| Compound | Symmetry | System | Theory | Remark | Result | experiment |
|---|---|---|---|---|---|---|
| Y3In2AlGa2N8 | Cm | - | DFT (PBE) | - | reciprocal of the direction-averaged inverse hole effective mass 1.190 m_0 | - |
| WGeSi | I4mm | - | PET-OMat-S (machine-learned potential) | - | stiffness matrix element C44 143.2 GPa | - |
| (100) InGaAlSb3 surface | Imm2 | 6.7 Å thick | HSE06 hybrid DFT | - | CBM depth below vacuum 4.5 eV | - |
| In2Ga5P7 | Imm2 | neutral indium vacancy, 28 atoms/cell | r2SCAN meta-GGA | - | mean outward NN displacement Δr around the defect -0.207 angstrom; max. displacement of host atoms 0.301 angstrom | - |
| (11-20) CoAuTl2Al2 surface | R-3m | 6.3 Å thick | r2SCAN meta-GGA | - | calculated bandgap energy 0.0 eV | - |
| (110) rock-salt lithium iodide surface | - | 10.5 Å thick | PET-MAD-S 1.6+D3(BJ) (machine-learned potential) | - | γ_surf 0.3 J m-2 | - |
| MgZn3O4 | Amm2 | neutral magnesium vacancy, 32 atoms/cell | DFT (PBE) | - | total spin moment per cell 1.999 μB; largest on-site spin moment 0.250 μB | - |
| (11-20) WAlN2 surface | P3m1 | 4.5 Å thick | DFT (PBEsol) | - | γ_surf 1.8 J m-2 | - |
| In2GaN3 | I-4m2 | - | DFT (PBE) | - | mean atomic volume 15 Å^3/atom | - |
| GeSiO4 | P-421m | (001) surface, 11.2 Å film | r2SCAN meta-GGA | - | VBM depth below vacuum 6.8 eV | - |
| 3R-WS2 | R3m | sheet, 2 layers | r2SCAN+rVV10 | - | energy of cleavage 0.4 J m-2 | - |
| (111) vacancy-ordered double perovskite cesium hexaiodozirconate surface | - | 20.0 Å thick | DFT-LDA | doubtful: it includes the strain energy of another functional's geometry | γ_surf 0.1 J m-2 | - |
| NaCuO2 (sodium cuprate(III)) | C2/m | - | LDA+U | doubtful: it relaxed to a cell whose proportions differ from the given one's by over 8% | mean atomic volume 10 Å^3/atom | volume 11.44 Å³/atom (diffraction) |
| (100) Ga2AlPAs2 surface | I-4m2 | 4.0 Å thick | PBE+D3 | - | calculated min. direct gap 1.694 eV | - |
| BaTe | - | (110) film, about 10 Å thick, with Sr for the outermost Ba | PW91 | - | VBM depth below vacuum 4.4 eV | - |
| 4H-carborundum | P6_3mc | neutral carbon vacancy (site 1 of 2), 32 atoms/cell | HSE06 hybrid DFT | - | calculated widest DOS gap near the Fermi level E_F 1.398 eV; calculated E_gap (HOMO-LUMO) 0.241 eV | undoped SiC (4H, P63mc): band gap 3.23 eV (indirect) |
| NiZnSn8 | C222 | (100) surface, 12.9 Å film | DFT (PBE) | - | work function 4.1 eV | - |
| SiGe | P-1 | phosphorus-for-silicon substitution (next to 1 Ge and 3 Si), on 1 of 16 sublattice sites | DFT (PBE) | doubtful: it includes the strain energy of another functional's geometry | substitution energy E_sub 0.5 eV | - |
| (100) Fe3NiP2 surface | Pmn2_1 | 3.5 Å thick | WC | - | magnetic moment per atom 1.1 Bohr magnetons per atom | - |
| (110) MnRhP4 surface | P2/m | 9.7 Å thick | PBE+rVV10L | - | magnetic moment per atom 0.1 Bohr magnetons per atom | - |
| In2Ga2Se3Te | P3m1 | - | PBE+D3(BJ) | - | lattice parameter along the a axis 3.966 angstrom; lattice parameter c 16.61 angstrom | - |
| NiSi (nickel monosilicide) | Pmmn | (100) face, 8.9 Å thick | DFT (PBEsol) | - | γ_surf 1.8 J m-2 | - |
| TaN (tantalum(III) nitride) | - | (11-20) slab, ca. 7 Å thick, outermost tantalum exchanged for vanadium | DFT-LDA | doubtful | magnetic moment per atom 0.0 Bohr magnetons per atom | - |
| (11-20) NbMoN2 surface | P-6m2 | 4.4 Å thick | AM05 | - | DOS near E_F (about ±0.2 eV) 0.719 states/eV per atom | - |